Measurements on unstrained Cu (Fm-3m) find a volume of 11.81 Å³/atom (diffraction). Cu (copper) (biaxial ε∥ = +0.8%, (001) plane) was studied in EAM (force field), where its cell volume per atom equals 12 Å^3/atom.

Experimentally, LaNi2P2 (I4/mmm) has a volume of 15.47 Å³/atom (diffraction). Within r2SCAN, LaNi2P2 [I4/mmm] is found to have a cell volume per atom of 15 Å^3/atom.

Experimentally, VN (Fm-3m) has a volume of 8.79 Å³/atom (diffraction). VN (vanadium nitride) [P-62m] was studied in vdW-DF-cx, where its cell volume per atom equals 9 Å^3/atom.

Within TPSS, ordered Sr0.25Ca0.75O [Pm-3m] is found to have a cell volume per atom of 15 Å^3/atom.

In experiments on unstrained BP (F-43m), the volume is 11.77 Å³/atom (diffraction). c-boron phosphide (biaxial ε∥ = -2.4%, (001) plane) was studied in GFN1-xTB (tight binding), where its cell volume per atom equals 12 Å^3/atom.

As measured, NbC (Fm-3m) at ambient pressure has a volume of 11.16 Å³/atom (diffraction). Within PET-MAD-S 1.6 (machine-learned potential), rock-salt NbC [Fm-3m] (at 6 GPa) is found to have a cell volume per atom of 11 Å^3/atom.

Within r2SCAN, RuIr [P4/mmm] is found to have a cell volume per atom of 14 Å^3/atom.

Experiment gives Tl (P63/mmc) a volume of 28.57 Å³/atom (297 K, diffraction). hcp thallium was studied in PET-OMat-S (machine-learned potential), where its cell volume per atom equals 32 Å^3/atom.

Measurements on unstrained PtS (P42/mmc) find a volume of 18.36 Å³/atom (diffraction). Within PET-OMat-S (machine-learned potential), PtS [P42/mmc] (-3% biaxial strain in the (001) plane) is found to have a cell volume per atom of 18 Å^3/atom.

Experiment gives SrSe (Fm-3m) a volume of 30.23 Å³/atom (diffraction). rock-salt SrSe [Fm-3m] was studied in LDA+SOC, where its cell volume per atom equals 29 Å^3/atom.

Within PET-OMAD-S (machine-learned potential), CaGe [Cmcm] is found to have a cell volume per atom of 24 Å^3/atom.

In experiments on Ag3In (Pm-3m), the volume is 17.79 Å³/atom (diffraction). α′-Ag3In [Pm-3m] was studied in r2SCAN+D3(BJ), where its cell volume per atom equals 18 Å^3/atom.

Within LDA, MoTiN2 [R3m] is found to have a cell volume per atom of 12 Å^3/atom.

Experimentally, CaS (Fm-3m) has a volume of 23.03 Å³/atom (diffraction). rock-salt calcium sulfide [Fm-3m] was studied in PBEsol, where its cell volume per atom equals 22 Å^3/atom.

TaRuNiAl [P4mm] was studied in PBEsol, where its cell volume per atom equals 14 Å^3/atom.

Experiment gives unstrained Li3Au (Fm-3m) a volume of 15.64 Å³/atom (diffraction). Within PBE, Li3Au [Fm-3m] (uniaxial strain ε = -1.5% along [001]) is found to have a cell volume per atom of 15 Å^3/atom.

Experiment gives CaF2 (Fm-3m) a volume of 13.59 Å³/atom (diffraction). CaF2 (calcium fluoride) [Fm-3m] was studied in r2SCAN, where its cell volume per atom equals 13 Å^3/atom.

TiAl3 (titanium trialuminide) [P4/mmm] was studied in r2SCAN, where its cell volume per atom equals 16 Å^3/atom.

Experimentally, SrF2 (Fm-3m) at ambient pressure has a volume of 16.26 Å³/atom (diffraction). cubic strontium fluoride [Fm-3m] (under 12 GPa pressure) was studied in PET-OMAD-S (machine-learned potential), where its cell volume per atom equals 14 Å^3/atom.

Experimentally, Na2Se (Fm-3m) has a volume of 26.31 Å³/atom (diffraction). antifluorite Na2Se [Fm-3m] was studied in MACE-MPA-0 (machine-learned potential), where its cell volume per atom equals 27 Å^3/atom.

Within PET-OMAD-S+D3(BJ) (machine-learned potential), ordered GaSe0.5S0.5 [R3m] is found to have a cell volume per atom of 21 Å^3/atom.

Within PBEsol, ordered Hf0.5Ti0.5N [P4/mmm] is found to have a cell volume per atom of 10 Å^3/atom.

Within SevenNet-l3i5 (machine-learned potential), ordered Ta0.75Nb0.25C [Cmmm] is found to have a cell volume per atom of 11 Å^3/atom.

In the lab, unstrained SiO2 (P3221) shows a volume of 12.56 Å³/atom (diffraction). alpha-quartz silica [P3_121] (biaxial ε∥ = +1%, (0001) plane) was studied in PET-OMat-S+D3(BJ) (machine-learned potential), where its cell volume per atom equals 13 Å^3/atom.

In experiments on unstrained ScCuS2 (P3m1), the volume is 18.40 Å³/atom (diffraction). ScCuS2 [P3m1] (-0.8% uniaxial strain along [0001]) was studied in PET-OMat-S+D3(BJ) (machine-learned potential), where its cell volume per atom equals 17 Å^3/atom.

ordered In0.5Al0.5N [P3m1] was studied in PBEsol, where its cell volume per atom equals 13 Å^3/atom.

ordered Cd0.5Mg0.5S [P3m1] was studied in PET-OMAD-S (machine-learned potential), where its cell volume per atom equals 24 Å^3/atom.

In the lab, NiAs (P63/mmc) at ambient pressure shows a volume of 14.07 Å³/atom (diffraction). nickeline (nickel arsenide) (under 4 GPa pressure) was studied in r2SCAN, where its cell volume per atom equals 14 Å^3/atom.

In the lab, unstrained YC2 (I4/mmm) shows a volume of 13.95 Å³/atom (diffraction). tetragonal YC2 [I4/mmm] (-3% uniaxial strain along [001]) was studied in PW91, where its cell volume per atom equals 14 Å^3/atom.

Within PET-MAD-S 1.6 (machine-learned potential), Zr2As2S [P-3m1] is found to have a cell volume per atom of 22 Å^3/atom.

In experiments on BN (F-43m) at ambient pressure, the volume is 5.91 Å³/atom (diffraction). Within RPBE, zinc-blende boron nitride (under 2 GPa pressure) is found to have a cell volume per atom of 6 Å^3/atom.

Experiment gives ScCu (Pm-3m) a volume of 17.26 Å³/atom (diffraction). B2 ScCu [Pm-3m] was studied in PBE, where its cell volume per atom equals 17 Å^3/atom.